Calculated properties

| crystal | symmetry | system | method | cell volume per atom [A^3/atom] | experiment |
|---|---|---|---|---|---|
| potassium fluoride | No. 225 | - | LDA | 17 | volume 19.11 Å³/atom (diffraction) |
| 2H-tin(IV) sulfide | No. 164 | ε_biax = -0.5% in the (0001) plane | PBE+D3 | 23 | - |